## PtSe$_2$, $\mathrm{Bi_{Pt}}$ in a sheet, 25% Bi
LDA results
DOS near E$_F$ (about ±0.4 eV): 0.209 states/eV per atom

## trigonal MgCdZn$_2$O$_4$ [P3m1], $\mathrm{V_{O}}^{×}$ (next to 1 Mg and 3 Zn), 32-atom cell, from the pure elements
PBE+D3 results
remark: doubtful: it includes the strain energy of another functional's geometry
E$_f$: 4.4 eV

## Nb2W3Mo2 [C2/m], (100) surface, 9.9 Å film
LDA results
remark: doubtful: the reference from which the result counts may be unsound
specific surface energy: 3.5 J/m^2

## (100) orthorhombic HfTiN surface [Cmmm], 10.4 Å film
PBE results
specific surface energy: 2.2 J/m^2

## orthorhombic In$_2$Al$_2$P$_3$As [Pmm2]
PBE results
remark: doubtful
mean clamped-ion dielectric constant: 9.984
long-wavelength index of refraction (isotropic average): 3.160

## (010) monoclinic MgCd$_3$S$_4$ surface [P2$_1$/m], 3.8 Å film
r²SCAN results
electron affinity (EA): 4.1 eV

## (001) monoclinic TiGe$_2$O$_6$ surface [C2], 11.6 Å film
PBEsol results
average nearest-neighbor distance ⟨d$_{NN}$⟩: 1.744 Å
film thickness t from the outermost nuclear positions: 9.312 Å
min. internuclear distance: 1.720 Å

## tetragonal LaCu$_2$Ge$_2$ [I4/mmm], $\mathrm{Zn_{Ge}}$, 1 in 10
PBEsol results
remark: doubtful: it includes the strain energy of another functional's geometry
ΔE$_{sub}$: 1.0 eV

## trigonal MoSeTe [P$\bar{3}$m1], sheet, 3 layers
GLLB-SC results
computed VBM–CBM gap: 0.9 eV

## Mg5Au [R32], Cu substituting for Au, 1 in 4
PET-OMAD-S (machine-learned potential) results
ΔE$_{sub}$: 1.4 eV

## tetragonal Na$_2$Ti$_2$Sb$_2$O [I4/mmm], $\mathrm{Na_{Ti}}^{×}$, 35-atom cell
PBEsol results
average outward breathing displacement of the defect's nearest neighbours: 0.114 Å
largest displacement of a host atom: 0.134 Å

## (010) monoclinic Ge$_5$SSe$_2$Te$_2$ surface [Cm], 8.0 Å film
optB88-vdW results
electron affinity (EA): 4.3 eV

## rock-salt YN [Fm-3m], (001) surface, 7.4 Å film
WC results
electron affinity (EA): 2.7 eV

## tetragonal TiNiAl$_2$ [I4/mmm]
r²SCAN results
net spin moment: 0.5 μB per atom

## AuCuSn2 [P-3m1], (10-10) surface, 11.0 Å film
PET-OMAD-S (machine-learned potential) results
specific surface energy: 0.8 J/m^2

## (11$\bar{2}$0) rhombohedral Ga$_4$AlP$_5$ surface [R3m], 3.8 Å film
LDA results
specific surface energy: 0.8 J/m^2

## (0001) t-Te surface, 21.8 Å film
PBE results
computed VBM–CBM gap: 0.0 eV
measured: bulk Te (hexagonal, P3121): band gap 0.33 eV

## rhombohedral Bi$_2$Te$_2$Se [R$\bar{3}$m], sheet, 3 layers
r2SCAN+D3(BJ) results
electron affinity (EA): 4.6 eV

## tetragonal GeO$_2$ [I4$_1$/amd], $\mathrm{S_{O}}$, 1 in 20
PBEsol results
a: 3.788 Å
cell length c: 9.155 Å
average nearest-neighbor distance at the 3-coordinate dopant site: 2.219 Å
ΔV/V (per-atom volumes): 4.023 %

## Hf2Zr3VN6 [C2]
PBEsol results
DOS near E$_F$ (about ±0.4 eV): 0.387 states/eV per atom

## (100) tetragonal NbWO$_4$ surface [P$\bar{4}$2$_1$m], 7.4 Å film
PBEsol results
average nearest-neighbor distance ⟨d$_{NN}$⟩: 1.933 Å
film thickness t from the outermost nuclear positions: 7.575 Å
min. internuclear distance: 1.863 Å

## β-Sn3N4 [P63/m], Al substituting for Sn, 1 in 12
PBE+D3 results
remark: doubtful: it includes the strain energy of another functional's geometry
ΔE$_{sub}$: -2.1 eV

## InSb3Se3TeS2, sheet
PBEsol results
remark: doubtful
VBM depth below vacuum: 5.3 eV

## ScInAlN3 [P3m1], (11-20) surface, 9.4 Å film
PBEsol results
electron affinity (EA): 3.9 eV

## orthorhombic FePd$_2$Pt [Fmmm]
LDA results
net spin moment: 1.0 μB per atom

## rhombohedral ZrNb$_3$C$_4$ [R$\bar{3}$m]
PBEsol results
a: 3.182 Å
cell length c: 31.20 Å
ρ: 7.613 g/cm³
average nearest-neighbor distance ⟨d$_{NN}$⟩: 2.242 Å
min. internuclear distance: 2.232 Å

## Cd2SeTe [R3m]
PBE results
a: 4.532 Å
cell length c: 22.20 Å

## ZnSnCTe [R3m], (11-20) surface, 5.6 Å film
PBEsol results
E$_{vac}$ − E$_F$: 4.1 eV

## tetragonal YPtGa$_3$ [I$\bar{4}$m2], $\mathrm{O_{i}}^{×}$, 25-atom cell
r²SCAN results
DOS near E$_F$ (about ±0.4 eV): 0.337 states/eV per atom

## orthorhombic TiO$_2$ [Pnma]
HSE06 results
computed direct gap E$_g$,dir: 4.982 eV
measured: TiO2 (anatase, I41/amd): smallest direct gap 3.98 eV (experiment quoted from earlier work)

## GaSb
r²SCAN results
a: 6.133 Å
ρ: 5.514 g/cm³
average nearest-neighbor distance ⟨d$_{NN}$⟩: 2.656 Å
min. internuclear distance: 2.656 Å
measured: a = 6.095 Å (diamond-like), density 5.613 g/cm³ (300 K)

## monoclinic FeCoSi$_4$ [C2/m]
PBEsol results
min. internuclear distance: 2.297 Å